{"compound": "IrCuGa2", "space_group": "P4/mmm", "system": "on the lattice of IrCuAl2", "method": "GGA-PBE", "DOS within ~0.2 eV of E_F [states/eV per atom]": 0.328, "Fermi-surface average of v_F [10⁵ m/s]": 5.379}
{"compound": "SrZn2Sb2", "space_group": "P-3m1", "method": "r²SCAN", "mean atomic volume [Å^3/atom]": 27.2, "lab value": "volume 27.06 Å³/atom (diffraction)"}
{"compound": "rutile SnO2", "space_group": "P42/mnm", "system": "+1% uniaxial strain along [001], other dimensions held", "method": "HSE06@PBE", "computed E_g (direct) [eV]": 2.575, "lab value": "unstrained SnO2 (rutile, P42/mnm): band gap 3.8 eV (powder, UV-vis-NIR diffuse reflectance)"}
{"compound": "MgO", "space_group": "Fm-3m", "system": "at 3 GPa", "method": "B3LYP", "computed E_g (direct) [eV]": 7.139, "lab value": "MgO (Fm-3m) at ambient pressure: band gap 7.8 eV"}
{"compound": "AlBP2", "space_group": "P3m1, no. 156", "system": "+1.5% strain applied along the [1-100] axis", "method": "PET-OMat-S (machine-learned potential)", "E_strain [meV atom⁻¹]": 1.922, "uniaxial stress σ (positive in tension) [GPa]": 2.466}
{"compound": "rock salt lead telluride", "space_group": "Fm-3m, no. 225", "method": "r²SCAN", "mean atomic volume [Å^3/atom]": 34.7, "lab value": "volume 33.90 Å³/atom (diffraction)"}
{"compound": "CdZnTe2", "space_group": "R3m", "method": "GGA-PBEsol", "remark": "without LO-TO splitting", "top zone-centre optical mode [cm^-1]": 176}
{"compound": "GaBP2", "space_group": "P3m1, no. 156", "method": "DFT-LDA", "remark": "doubtful: it includes the strain energy of another functional's geometry", "ΔE_f [eV/atom]": -0.17}
{"compound": "rock-salt BaO", "space_group": "Fm-3m", "method": "GW (G₀W₀@PBEsol)", "computed electronic band gap [eV]": 3.22, "lab value": "band gap 3.98 eV (NaCl structure, 2 K, direct, at X)"}
{"compound": "Pt2Al3", "space_group": "P-3m1", "system": "at 20 GPa", "method": "r²SCAN", "mean atomic volume [Å^3/atom]": 14.5}
{"compound": "NiHfSi", "space_group": "F-43m, no. 216", "system": "at a pressure of 8 GPa", "method": "r²SCAN", "mean atomic volume [Å^3/atom]": 15.2}
{"compound": "antifluorite Na2Se", "space_group": "Fm-3m", "system": "+2% biaxial strain in the (110) plane", "method": "DFT-LDA", "E_strain [meV atom⁻¹]": 3.383, "average in-plane stress (tensile positive) [GPa]": 1.052}
{"compound": "Hf4C3N", "space_group": "Pm-3m, no. 221", "method": "GGA-PBEsol", "computed electronic band gap [eV]": 0.00}
{"compound": "B1 barium sulfide", "system": "at a pressure of 1.5 GPa", "method": "GW (G₀W₀@PBE)", "computed E_g (direct) [eV]": 3.435, "lab value": "BaS (NaCl structure, Fm-3m) at ambient pressure: smallest direct gap 3.94 eV (2 K, at X)"}
{"compound": "CuRhCoMo", "space_group": "I-4m2, no. 119", "method": "PET-OMat-S (machine-learned potential)", "remark": "without LO-TO splitting", "top zone-centre optical mode [cm^-1]": 240}
{"compound": "zinc blende ZnS", "system": "-1.5% strain applied along the [111] axis", "method": "GLLB-SC", "computed electronic band gap [eV]": 3.70, "lab value": "unstrained ZnS (sphalerite, F-43m): band gap 3.6 eV"}